Calculated properties

1. Mn4FeNi3 (Pmmm): DFT (PBEsol) volume 11.5 Å³/atom
2. Hg8SeTe7 (Fmm2): DFT (r2SCAN) (remark: doubtful) volume 34.8 Å³/atom
3. Ca3SiO (Imma): DFT (r2SCAN) volume 20.9 Å³/atom; vs experiment: Ca3SiO (Pnma): volume = 20.98 Å³/atom (diffraction)
4. GaInAl2N4 (C2/m), under uniaxial strain of +1.5% in the [001] direction: DFT (r2SCAN) volume 9.8 Å³/atom
5. MgMnF6 (Fm-3m), moments aligned in the same direction: DFT (LDA) volume 13.1 Å³/atom
6. NiAs-type aluminium arsenide (P63/mmc), under uniaxial strain of +2% in the [0001] direction: hybrid DFT (HSE06) volume 18.2 Å³/atom; vs experiment: unstrained AlAs (F-43m): volume = 22.67 Å³/atom (diffraction)
7. TiCu6Al5 (Cmmm): DFT (r2SCAN) volume 13.2 Å³/atom
8. Co4Al2Si3Ge (Cm), at 10 GPa: DFT (PBEsol) volume 11.7 Å³/atom
9. C4H6Cl10Ge4 (P-1): MACE-MPA-0+D3(BJ) (machine-learned potential) volume 20.7 Å³/atom
10. Sn5C4O (R-3m): MACE-MPA-0 (machine-learned potential) volume 13.9 Å³/atom
11. AuBiF6 (Fm-3m): DFT (PBEsol) volume 20.3 Å³/atom
12. Ba3Mg4Zn2Sb6 (P31m), under uniaxial strain of -0.8% in the [11-20] direction: hybrid DFT (HSE06) volume 31.2 Å³/atom